{"formula": "cubic perovskite CsHgF3", "case": "(111) biaxial strain, ε = -3.6%", "xc": "GW (G0W0@PBE)", "theoretical band-gap energy [eV]": 2.42}
{"formula": "bismuth metasilicate (Bi2SiO5)", "sg": "Cmc21", "case": "-1% axial strain in the [100] direction", "xc": "TASK", "theoretical band-gap energy [eV]": 4.21}
{"formula": "Rb3CdH5", "sg": "I4/mcm", "case": "+1.6% biaxial strain in the (001) plane", "xc": "PBEsol", "theoretical band-gap energy [eV]": 2.96}
{"formula": "La3Y3InGa2Ge3", "sg": "C2", "case": "+3% biaxial strain in the (001) plane", "xc": "HSE06", "theoretical band-gap energy [eV]": 0.00}
{"formula": "Cs2SeCl4Br2", "sg": "I4/mmm", "case": "-3% biaxial strain in the (001) plane", "xc": "DSH", "theoretical band-gap energy [eV]": 3.89}
{"formula": "InBSb2", "sg": "P-4m2", "case": "+1.6% axial strain in the [001] direction", "xc": "HISS+SOC", "theoretical band-gap energy [eV]": 0.00}
{"formula": "Ga3AlP4", "sg": "P3m1", "case": "on the lattice of Ga3AlAs4", "xc": "r2SCAN", "theoretical band-gap energy [eV]": 1.45}
{"formula": "ordered Ta0.5Nb0.5Ga", "sg": "Pm", "xc": "PBEsol+DMFT", "theoretical band-gap energy [eV]": 0.00}
{"formula": "SrPdTe", "sg": "I41md", "xc": "r2SCAN", "theoretical band-gap energy [eV]": 0.24}
{"formula": "ordered In0.6Al0.4As", "sg": "R3m", "xc": "WC", "remark": "doubtful: the gap is so narrow that the bands may be crossed or inverted", "theoretical band-gap energy [eV]": 0.10}
{"formula": "BaMnWO6", "sg": "P312", "xc": "LAK", "theoretical band-gap energy [eV]": 2.44}
{"formula": "TaIrGe", "sg": "P-6m2", "case": "on the lattice of HfIrGe", "xc": "HISS+SOC", "theoretical band-gap energy [eV]": 0.00, "observed": "unstrained TaIrGe (cubic half-Heusler (LiAlSi-type), F-43m): band gap = 1.64 eV (ceramic, 300 K, UV-vis diffuse reflectance)"}